DFT results

- 2H-tungsten diselenide: r2SCAN+D4 lattice thermal conductivity along a at 300 K by the Boltzmann equation in r2SCAN 56.72 W/(m K), lattice thermal conductivity along b at 300 K by the Boltzmann equation in r2SCAN 56.72 W/(m K), lattice thermal conductivity along c at 300 K by the Boltzmann equation in r2SCAN 2.20 W/(m K), share of the heat-carrying phonons' scattering that is by four-phonon collisions at 300 K by the Boltzmann equation in r2SCAN 3.0 %, free path beyond which half of the heat is carried at 300 K by the Boltzmann equation in r2SCAN 147.4 nm, mean lattice thermal conductivity with one isotope of each element at 300 K by the Boltzmann equation in r2SCAN 41.42 W/(m K); vs observed: thermal conductivity 40 W/(m K) (in the basal plane, 295 K, time-domain thermoreflectance), thermal conductivity 2.45 W/(m K) (along c, 295 K, time-domain thermoreflectance)
- CaHgCd2Se4 in I-42m: r2SCAN+rVV10 lattice thermal conductivity along a at 300 K by the Boltzmann equation in r2SCAN 0.66 W/(m K), lattice thermal conductivity along b at 300 K by the Boltzmann equation in r2SCAN 0.66 W/(m K), lattice thermal conductivity along c at 300 K by the Boltzmann equation in r2SCAN 0.57 W/(m K), free path beyond which half of the heat is carried at 300 K by the Boltzmann equation in r2SCAN 4.8 nm, mean lattice thermal conductivity with one isotope of each element at 300 K by the Boltzmann equation in r2SCAN 0.63 W/(m K), share of the heat-carrying phonons' scattering that is by four-phonon collisions at 300 K by the Boltzmann equation in r2SCAN 35.7 %